| compound | symmetry | case | functional | remark | result | measured |
|---|---|---|---|---|---|---|
| CrMo$_{2}$N$_{3}$ | Cmc2$_{1}$ | biaxially strained by +2.4% in the (001) plane, cell otherwise fixed | GGA-PBEsol | - | mean nearest-neighbour (NN) spacing 2.109 angstrom; minimum first-shell coordination distance d$_{min}$ of Mo 2.136 angstrom; longest Mo bond length in the first coordination shell 2.204 angstrom | - |
| MgMn | Pm$\bar{3}$m | - | AM05 | not the ground state | volume per atom 16 Å3/atom | - |
| CoMnNi$_{6}$ | P4/mmm | - | MACE-MPA-0 (machine-learned potential) | - | Hill-averaged shear modulus G$_{H}$ 100.3 GPa; VRH-averaged elastic modulus E 256.7 GPa; stiffness matrix element C11 285.4 GPa; stiffness matrix element C12 152.9 GPa; stiffness matrix element C13 147.4 GPa; stiffness matrix element C33 284.2 GPa | - |
| K$_{3}$P | P6$_{3}$/mmc | - | DFT-LDA | - | volume per atom 32 Å3/atom | - |
| CrCuO$_{4}$Si | Pnma | - | r²SCAN | - | maximum site-projected spin moment 3.000 Bohr magnetons | - |
| Co2NiSi6 | Immm | - | r²SCAN | - | average DOS within approximately ±0.2 eV of the Fermi level 0.221 states/eV per atom | - |
| CrNbS$_{4}$ | Cmmm | biaxially strained by -1.5% in the (001) plane | GGA-PBEsol | - | volume per atom 18 Å3/atom | - |
| GeMoO$_{5}$ | Pmn2$_{1}$ | - | DFT-LDA | - | average DOS within approximately ±0.4 eV of the Fermi level 0.157 states/eV per atom | - |
| Ag$_{3}$Ni$_{3}$Sn$_{2}$ | Pm | biaxially strained by +3% in the (001) plane, cell otherwise fixed | PET-OMat-S (machine-learned potential) | - | E(ε) − E(0) 17.63 meV per atom; average in-plane stress (σ$_{xx}$ + σ$_{yy}$)/2 (tensile > 0) 5.167 GPa | - |
| Mg2InSbO2 | I4/mmm | at 4 GPa | GGA-PBE | - | average DOS within approximately ±0.2 eV of the Fermi level 0.194 states/eV per atom | - |
| BaCuFTe | P4/nmm | - | GGA-PBEsol | without LO-TO splitting | ω$_{max}$(Γ) 245 cm-1 | - |
| ordered CuTa$_{0.5}$Nb$_{0.5}$S$_{3}$ | Pmc2$_{1}$ | -0.8% uniaxial deformation along [010] | GGA-PBE | - | E(ε) − E(0) 0.231 meV per atom; longitudinal stress in uniaxial tension (+) or compression (−) -0.396 GPa | - |
| Cd2Bi | P6/mmm | - | PET-OMAD-S (machine-learned potential) | - | minimum optical phonon frequency ω$_{min}$ at the Γ point (imaginary modes negative) -28.57 cm-1 | - |
| Al$_{2}$CuNi | P4/mmm | +2% uniaxial deformation along [001] | GGA-PBEsol | without LO-TO splitting | ω$_{max}$(Γ) 343 cm-1 | - |
| AsGa$_{3}$In$_{4}$P$_{6}$ | R3m | - | PET-OMat-S (machine-learned potential) | - | stiffness matrix element C44 31.00 GPa; Poisson's ratio ν$_{H}$ in the Hill approximation 0.263; Vickers hardness (empirical model) 5.239 GPa; longitudinal sound velocity v$_{l}$ (polycrystalline) 4.896 km/s; transverse wave speed c$_{T}$ in a polycrystalline solid 2.775 km/s; θ$_{D}$ from the mean sound velocity 316.5 K | - |
| C$_{8}$NbSi$_{7}$ | P3m1 | biaxially strained by -1.5% in the (0001) plane | GGA-PBEsol | - | E(ε) − E(0) 8.706 meV per atom; average in-plane stress (σ$_{xx}$ + σ$_{yy}$)/2 (tensile > 0) -8.793 GPa | - |
| AlO$_{6}$Y$_{3}$ | Cm | - | GGA-PBEsol | - | harmonic mean of the directional hole effective masses 2.683 mₑ | - |
| rocksalt ClK | - | - | PBE+D3(BJ) | - | heat of formation -2.3 eV atom⁻¹ | formation enthalpy -437 kJ/mol (298 K) |
| HfN$_{3}$Zr$_{2}$ | Cm | uniaxial strain ∥ [001]: +2.4%, transverse dimensions constant | GGA-PBEsol | - | average DOS within approximately ±0.4 eV of the Fermi level 0.264 states/eV per atom; E(ε) − E(0) 8.998 meV per atom; longitudinal stress in uniaxial tension (+) or compression (−) 9.962 GPa | - |
| Al$_{2}$O$_{6}$ScY | P$\bar{3}$m1 | - | mBJ | - | computed lowest direct band-gap energy E$_{dir}$ 5.736 eV | - |
| C$_{2}$SnZr | P$\bar{4}$m2 | - | r²SCAN | - | harmonic mean of the directional hole effective masses 0.542 mₑ | - |
| CNb$_{2}$ | P$\bar{3}$m1 | - | GGA-PBEsol | - | heat of formation -0.6 eV atom⁻¹ | CNb2 (phase not stated): formation enthalpy -45.4 kcal/mol (298 K) |
| CdMnSe$_{2}$ | Cm | - | DFT-LDA | doubtful | harmonic mean of the directional hole effective masses 0.988 mₑ | - |
| wurtzite InSb | P6$_{3}$mc | - | GGA-PBE | - | volumetric mass density 5.381 g/cm3; mean nearest-neighbour (NN) spacing 2.870 angstrom; a-axis length 4.679 angstrom; cell parameter along the c axis 7.699 angstrom; average of the 4 shortest interatomic distances from the Sb site 2.873 angstrom | InSb (P63mc): a = 4.571, c = 7.522 Å (nanostructure, X-ray diffraction); InSb (cubic, F-43m): density 5.789 g/cm³ (single crystal, 298 K) |